Simulation summary

At the DFT-PBEsol level, Rh2Au3Zn4 (space group P-3m1) shows an elastic constant C33 of 236.5 GPa, an elastic constant C44 of 52.76 GPa, a Poisson's ratio (Hill average) of 0.359, a longitudinal speed of sound in a polycrystal of 4.223 km/s, a transverse speed of sound in a polycrystal of 1.980 km/s and an elastic Debye temperature of 272.2 K.
At the DFT-PBEsol level, LaRhGa (space group P4/nmm) shows an elastic constant C33 of 99.72 GPa, an elastic constant C44 of 18.20 GPa, a Poisson's ratio (Hill average) of 0.305, a longitudinal speed of sound in a polycrystal of 3.801 km/s, a transverse speed of sound in a polycrystal of 2.013 km/s and an elastic Debye temperature of 240.2 K.
At the DFT-PBEsol level, Sc2Ni3Zn (space group P6_3/mmc) shows an elastic constant C33 of 243.3 GPa, an elastic constant C44 of 35.30 GPa, a Poisson's ratio (Hill average) of 0.322, a longitudinal speed of sound in a polycrystal of 5.700 km/s, a transverse speed of sound in a polycrystal of 2.921 km/s and an elastic Debye temperature of 406.1 K.
According to DFT-PBEsol, SrPd4Si4 (space group I4/m) has an elastic constant C33 of 284.5 GPa, an elastic constant C44 of 30.19 GPa, a Poisson's ratio (Hill average) of 0.344, a longitudinal speed of sound in a polycrystal of 5.177 km/s, a transverse speed of sound in a polycrystal of 2.522 km/s and an elastic Debye temperature of 324.6 K.
At the DFT-PBEsol level, LaNb2Al4 (space group I4/mmm) shows an elastic constant C33 of 157.3 GPa, an elastic constant C44 of 46.77 GPa, a Poisson's ratio (Hill average) of 0.274, a longitudinal speed of sound in a polycrystal of 5.831 km/s, a transverse speed of sound in a polycrystal of 3.254 km/s and an elastic Debye temperature of 405.0 K.
At the DFT-PBEsol level, Sc3PtGa5 (space group P-62m) shows an elastic constant C33 of 192.2 GPa, an elastic constant C44 of 90.23 GPa, a Poisson's ratio (Hill average) of 0.233, a longitudinal speed of sound in a polycrystal of 5.321 km/s, a transverse speed of sound in a polycrystal of 3.139 km/s and an elastic Debye temperature of 402.2 K.
At the DFT-PBEsol level, YScPt (space group P-62m) shows an elastic constant C33 of 139.3 GPa, an elastic constant C44 of 26.93 GPa, a Poisson's ratio (Hill average) of 0.377, a longitudinal speed of sound in a polycrystal of 3.966 km/s, a transverse speed of sound in a polycrystal of 1.764 km/s and an elastic Debye temperature of 211.8 K.
According to DFT-PBEsol, LaYMg4Cd2 (space group P4/mmm) has an elastic constant C33 of 71.35 GPa, an elastic constant C44 of 35.95 GPa, a highest zone-centre vibration of the computed cell of 237.9 cm⁻¹, an energy of mixing from LaYCd6 and LaYMg6 in the P4/mmm structure of 13.81 meV/atom, a Poisson's ratio (Hill average) of 0.251 and a longitudinal speed of sound in a polycrystal of 4.147 km/s.
According to DFT-PBEsol, Sc2ZrAl6 (space group P6/mmm) has an elastic constant C33 of 158.6 GPa, an elastic constant C44 of 85.03 GPa, a Poisson's ratio (Hill average) of 0.192, a longitudinal speed of sound in a polycrystal of 7.461 km/s, a transverse speed of sound in a polycrystal of 4.608 km/s and an elastic Debye temperature of 579.1 K.
According to DFT-PBEsol, MgY2Rh3 (space group P-3m1) has an elastic constant C33 of 186.6 GPa, an elastic constant C44 of 47.07 GPa, a Poisson's ratio (Hill average) of 0.326, a longitudinal speed of sound in a polycrystal of 4.830 km/s, a transverse speed of sound in a polycrystal of 2.453 km/s and an elastic Debye temperature of 313.3 K.
According to DFT-PBEsol, Nb2PtGa3 (space group P63/mmc) has an elastic constant C33 of 342.0 GPa, an elastic constant C44 of 84.95 GPa, a Poisson's ratio (Hill average) of 0.294, a longitudinal speed of sound in a polycrystal of 5.347 km/s, a transverse speed of sound in a polycrystal of 2.886 km/s and an elastic Debye temperature of 386.6 K.
According to DFT-PBEsol, Y3PtAl3Si2 (space group P-62m) has an elastic constant C33 of 206.1 GPa, an elastic constant C44 of 100.7 GPa, a Poisson's ratio (Hill average) of 0.228, a longitudinal speed of sound in a polycrystal of 5.875 km/s, a transverse speed of sound in a polycrystal of 3.486 km/s and an elastic Debye temperature of 431.4 K.
According to DFT-r2SCAN, Ti2PtSi2 (space group P4/mbm) has an elastic constant C33 of 224.6 GPa, an elastic constant C44 of 121.1 GPa, a Poisson's ratio (Hill average) of 0.258, a longitudinal speed of sound in a polycrystal of 6.394 km/s, a transverse speed of sound in a polycrystal of 3.650 km/s and an elastic Debye temperature of 493.1 K.
At the DFT-HSE06 level, TiIrGe (space group P-6m2) shows an elastic constant C33 of 379.0 GPa, an elastic constant C44 of 64.68 GPa, a Poisson's ratio (Hill average) of 0.322, a longitudinal speed of sound in a polycrystal of 5.376 km/s, a transverse speed of sound in a polycrystal of 2.753 km/s and an elastic Debye temperature of 373.9 K. In experiments on TiIrGe (Pnma), the Debye temperature is 399 K (polycrystal, calorimetric, T^3 term of low-temperature specific heat).
According to DFT-PBEsol, Ta4SnC2As (space group P-6m2) has an elastic constant C33 of 316.0 GPa, an elastic constant C44 of 129.7 GPa, a Poisson's ratio (Hill average) of 0.293, a longitudinal speed of sound in a polycrystal of 5.003 km/s, a transverse speed of sound in a polycrystal of 2.706 km/s and an elastic Debye temperature of 367.1 K.
At the DFT-PBEsol level, SrMgPd2Ga (space group I-4m2) shows an elastic constant C33 of 105.4 GPa, an elastic constant C44 of 27.02 GPa, a Poisson's ratio (Hill average) of 0.360, a longitudinal speed of sound in a polycrystal of 4.006 km/s, a transverse speed of sound in a polycrystal of 1.871 km/s and an elastic Debye temperature of 229.5 K.
At the DFT-r2SCAN level, Mg2Zn2S3Se (space group P4/mmm) shows an elastic constant C33 of 151.0 GPa, an elastic constant C44 of 56.81 GPa, a Poisson's ratio (Hill average) of 0.242, a longitudinal speed of sound in a polycrystal of 6.056 km/s, a transverse speed of sound in a polycrystal of 3.535 km/s and an elastic Debye temperature of 448.4 K.
At the DFT-PBEsol level, K2PdNiH6 (space group P-3m1) shows an elastic constant C33 of 184.7 GPa, an elastic constant C44 of 6.24 GPa and a Poisson's ratio (Hill average) of 0.284.
According to DFT-PBEsol, Ti8C3P2N3 (space group P-3m1) has an elastic constant C33 of 439.7 GPa, an elastic constant C44 of 201.9 GPa and a Poisson's ratio (Hill average) of 0.226.
At the DFT-PBEsol level, BaMg2AgSi (space group I4mm) shows an elastic constant C33 of 72.20 GPa, an elastic constant C44 of 29.43 GPa, a Poisson's ratio (Hill average) of 0.264, a longitudinal speed of sound in a polycrystal of 4.386 km/s, a transverse speed of sound in a polycrystal of 2.483 km/s and an elastic Debye temperature of 283.4 K.
At the DFT-PBEsol level, Li2TlAsS4 (space group I-42m) shows an elastic constant C33 of 33.62 GPa, an elastic constant C44 of 11.66 GPa, a Poisson's ratio (Hill average) of 0.301, a longitudinal speed of sound in a polycrystal of 3.510 km/s, a transverse speed of sound in a polycrystal of 1.874 km/s and an elastic Debye temperature of 223.6 K.
At the DFT-PBEsol level, Li3Hg2In3S8 (space group P-4) shows an elastic constant C33 of 57.96 GPa, an elastic constant C44 of 24.58 GPa, a highest zone-centre vibration of the computed cell of 379.6 cm⁻¹, a Poisson's ratio (Hill average) of 0.339, a longitudinal speed of sound in a polycrystal of 3.749 km/s and a transverse speed of sound in a polycrystal of 1.850 km/s.
At the SG4 level, RbGaBiH (space group P3m1) shows an elastic constant C33 of 24.86 GPa, an elastic constant C44 of 12.15 GPa and a Poisson's ratio (Hill average) of 0.257.
At the DFT-PBEsol level, CsClF6 (space group R-3) shows an elastic constant C33 of 29.22 GPa, an elastic constant C44 of 2.98 GPa, a Poisson's ratio (Hill average) of 0.290, a longitudinal speed of sound in a polycrystal of 2.256 km/s, a transverse speed of sound in a polycrystal of 1.227 km/s and an elastic Debye temperature of 156.4 K.